Computed values

Ga5P2Sb3 (I-4m2) by r2SCAN+D4 → calculated band gap 0.42 eV [measured: GaP0.40Sb0.60 (alloy, zinc blende, F-43m): band gap = 1.04 eV (film, 300 K, spectroscopic ellipsometry)]
orthorhombic Si6 Ta1 Zr2 (C222) by PBEsol+SOC → calculated band gap 0.00 eV
Cd3Zr (P4/mmm) by r²SCAN → resistivity at 300 K 12.7 μΩ cm
tetragonal Ga1 Ir1 Mn1 (I4mm) by GGA-PBEsol (remark: not the ground state) → density of states within about 0.2 eV of the Fermi level 0.667 states/eV per atom, mean Fermi velocity 2.880 10⁵ m/s, spin polarisation near the Fermi level 56.37 %, shear modulus (Hill average) 104.6 GPa, Young's modulus (Hill average) 272.8 GPa, elastic constant C11 454.8 GPa